* fcc lithium: DFT-PBE density of electronic states g(E) within roughly 0.2 eV on either side of the Fermi level 0.490 states/eV per atom, Fermi-surface average of v_F 7.999 10⁵ m/s, isotropically averaged Drude plasma energy 6.713 eV, direction-averaged ρλ 9.268 10⁻¹⁶ Ω m² [experimental value: Li (Im-3m): plasma energy 6.4 eV (Drude fit to optical data)]
* SrGaSiH (space group P3m1), +1.2% biaxial strain in the (0001) plane: DFT-PBEsol (remark: doubtful) mean distance to the closest neighbouring atom 2.109 Å, minimum first-shell distance around H 1.753 Å, first-shell H bond distance (max.) 1.753 Å
* scandium yttrium nitride (ScYN2) (space group P4/nmm), in the ScInN2 lattice: AM05 density of electronic states g(E) within roughly 0.2 eV on either side of the Fermi level 0.031 states/eV per atom
* ordered In0.25Al0.75As (space group P-43m): PET-OMat-S (machine-learned potential) average volume per atom 24.9 Å³/atom
* lanthanum iridium silicide (LaIr2Si2) (space group I4/mmm): DFT-PBEsol average volume per atom 17.3 Å³/atom [experimental value: volume 17.18 Å³/atom (diffraction)]
* Pt (space group Fm-3m): PET-MAD-S 1.6 (machine-learned potential) modulus of rigidity (Hill average) 29.00 GPa, Hill Young's modulus E_H 83.25 GPa, elastic constant C11 242.2 GPa, elastic constant C12 201.1 GPa, elastic constant C44 36.51 GPa, Poisson's ratio from the Hill-averaged bulk and shear moduli 0.435 [experimental value: shear modulus 60.9 GPa (fcc, 298 K, annealed), Young's modulus 167 GPa (polycrystal, drawn), C11 346.7 GPa (cubic, single crystal), C12 250.7 GPa (cubic, single crystal), C44 76.5 GPa (single crystal, 300 K), Poisson's ratio 0.387 (polycrystal, 291 K, cast)]
* potassium sodium telluride (KNaTe) (space group P4/nmm): DFT-PBEsol (remark: doubtful) c-axis coefficient of thermal expansion (CTE) at 300 K 16.00 ppm/°C
* TiTaNb2C4 (space group I-4m2): DFT-PBEsol computed bandgap 0.00 eV
* Pb2SnSTe2 (space group P-3m1): DFT-r2SCAN formation energy -0.48 eV per atom
* fluorite-type AuGa2, +3% isotropic strain within the (001) plane: DFT-PBE ab-plane ρ × λ 9.422 10⁻¹⁶ Ω m², ρ × λ parallel to the c axis 12.09 10⁻¹⁶ Ω m²
* Ta-Ru-Al compound Ta3Ru2Al (space group P4/mmm): DFT-PBEsol min. optical phonon freq. at Γ (imag. as negative) 72.67 1/cm, phonon-limited in-plane resistivity ρ_ab at 300 K 35.60 uOhm cm, c-axis electron-phonon resistivity at 300 K 129.1 uOhm cm, electron-phonon coupling parameter 0.710, conduction-electron mean free path at 300 K 4.190 nm
* NaCl-type hafnium monoboride: DFT-r2SCAN formation energy -0.47 eV per atom [experimental value: HfB (phase not stated): formation enthalpy -47 kcal/mol (298 K)]